Computed values

Within strained cells' stresses (r2SCAN), NaSrP in P-62m (temperature: 300, bands: hse06, carriers: electrons, doping: 19) is found to have a longitudinal elastic stiffness given to AMSET of 83 GPa.
Within HSE06+D3, rhombohedral BeK4P2 in #166 is found to have a computed band gap of 2.06 eV.
Within vdW-DF-cx, SiTe2 in P-3m1 is found to have a density ρ of 5.85 g/cm3, an E_compound − E_competing phases of 44 meV atom⁻¹ and a N(E_F) of 0.55 per eV per atom. Measurements on SiTe2 (phase not stated) find a density of 4.39 g/cm³.
WC-type ZrSe (gap: HSE06, wavelength: 365, period: 100, width: 30, height: 150) was studied in PBEsol, with independent particles, where its Re(ñ) of the film at 365 nm equals 2.68 and its k_film(365 nm) equals 1.95.
δ-Al3Pd2 in #164 was studied in phonons alone in r2SCAN, at 300 K, where its electron MFP at 300 K (r²SCAN, incl. SOC correction if any) equals 25.5 nm and its phonon-limited electrical resistivity at 300 K (r2SCAN, including any spin-orbit correction) equals 6.26 μΩ·cm.
Within Meep, on r2SCAN, tetragonal MoBa2O4 in #139 is found to have a wire-grid polarizer extinction ratio at 193 nm of 23.8 dB and a wire-grid polarizer transmittance at 193 nm of 34 %.
orthorhombic Sn2CuNa in #63 was studied in r2SCAN, where its ΔE_f equals -0.06 eV atom⁻¹.
Within the bands' velocities (r2SCAN, with PBEsol's spin-orbit correction), orthorhombic AuSc3N in #74 is found to have a plasma frequency (r2SCAN, with any SOC correction) of 2.58 eV.
Zn2Si2As3P in C2 was studied in HSEsol, where its magnetic moment equals 0.00 Bohr magnetons per atom.
SrCuScS3 in Cmcm was studied in HSE06, where its computed minimum vertical gap between the valence and conduction bands equals 2.12 eV and its computed band gap with SOC equals 1.88 eV. Measurements on it find a band gap of 2.24 eV (powder, diffuse reflectance).
monoclinic Cu2SiS3 in #9 was studied in Boltzmann equation in the hybrid HSE06, where its relative coherence contribution to the lattice thermal conductivity at 300 K (BTE, HSE06) equals 6.26 %, its lattice thermal conductivity anisotropy ratio κ_max/κ_min at 300 K (BTE, HSE06) equals 1.34, its HSE06-BTE phonon thermal conductivity at 300 K, minimised over all directions equals 2.47 W/mK, its HSE06 mean relative line width of the phonon modes at 300 K from the Peierls-Boltzmann equation equals 4.79 % and its average lattice thermal conductivity at 300 K (HSE06) equals 2.77 W/mK. Measurements on Cu2SiS3 (Cc) find a thermal conductivity of 1.2 W/(m K) (low-temperature allotrope, polycrystal, 298 K).
tetragonal Al6CuLa(102) surface in #123 was studied in r2SCAN, where its WF equals 4.21 eV.
C15 Rh2Gd was studied in r2SCAN, where its density ρ equals 11.33 g/cm3, its E_compound − E_competing phases equals -101 meV atom⁻¹, its cohesive energy per atom equals 5.70 eV atom⁻¹ and its N(E_F) equals 0.48 per eV per atom.
Within r2SCAN+rVV10, from the optical spectrum, monoclinic Ni3Te2 in #11 is found to have a Drude plasma energy ħω_p of 3.19 eV.
orthorhombic Y2TeSe2 in #71 was studied in r2SCAN's bands fitted to HSE06's (with spin-orbit coupling), where its HSE06+SOC band gap of the bands used equals 1.76 eV.
tetragonal Zn3MgTe4 in #121 was studied in a model fitted to full electron-phonon transport (PBEsol, on bands fitted to HSE06's, with spin-orbit coupling), where its maximum n-type power factor equals 7 μW/(cm K²).
orthorhombic SnTa3C in #63 was studied in r2SCAN, where its magnetic moment equals 0.00 Bohr magnetons per atom.
tetragonal VLaO4 in #141 was studied in Boltzmann equation in the hybrid HSE06, where its relative coherence contribution to the lattice thermal conductivity at 300 K (BTE, HSE06) equals 3.73 %, its lattice thermal conductivity anisotropy κ_max/κ_min at 300 K (HSE06) equals 1.51, its lowest principal lattice thermal conductivity κ_lat at T = 300 K with the HSE06 hybrid functional equals 6.65 W/mK, its average frequency-normalised phonon broadening at 300 K at the HSE06 level equals 1.7 % and its average lattice thermal conductivity at 300 K from the Boltzmann transport equation (HSE06) equals 7.78 W/mK.
tetragonal HgCuAgGeS4 in #82 was studied in r2SCAN+rVV10, where its mean atomic volume equals 21.1 A^3/atom.
rhombohedral CdMg4Te5 in #160 was studied in r2SCAN, where its mean atomic volume equals 34.1 A^3/atom.
Within HSE06, tetragonal Ga3CuP2Se2 in #115 is found to have a computed band gap of 1.63 eV.
NiPt3Si4 in Pm was studied in r2SCAN, where its modulus of rigidity (G) equals 82 GPa and its modulus of elasticity in tension equals 215 GPa.
tetragonal Bi2O2S in #139 was studied in HSE06, where its computed minimum vertical gap between the valence and conduction bands equals 2.36 eV and its computed band gap with SOC equals 1.27 eV.
orthorhombic Ga4Ag4Sr3(100) surface in #71 was studied in r2SCAN, where its surface energy per unit area equals 0.82 J/m².
monoclinic Al3GaN4(011) surface in #6 was studied in r2SCAN, where its surface energy per unit area equals 2.28 J/m².
Within r2SCANh, rhombohedral GaZnAsS in #160 is found to have an optical dielectric constant of 7.50, a lowest zone-centre optical mode frequency of 69 cm-1 and a highest zone-centre vibrational frequency including the LO shift of 357 cm-1.
orthorhombic Ti2Mg3O7 in #36 was studied in r2SCAN, where its lattice contribution to the thermal conductivity at 300 K, maximized over direction (Boltzmann equation, r2SCAN functional) equals 4.07 W/mK.
orthorhombic Cs3SCl in #62 was studied in Boltzmann equation in r2SCAN, where its mean phonon Γ/ω at 300 K (r2SCAN BTE) equals 9.06 %.
CuSi2P3 in Cc was studied in r2SCAN+rVV10, where its mean atomic volume equals 17.7 A^3/atom.
Within r2SCAN, Ag2TiTe3 in C2/m is found to have a ΔE_f of -0.43 eV atom⁻¹.
Within r2SCAN+rVV10, tetragonal BiZr3Te in #129 is found to have a magnetic moment of 0.00 Bohr magnetons per atom.
Within r2SCAN, orthorhombic Al5CuZr2 in #55 is found to have a magnetic moment of 0.00 Bohr magnetons per atom.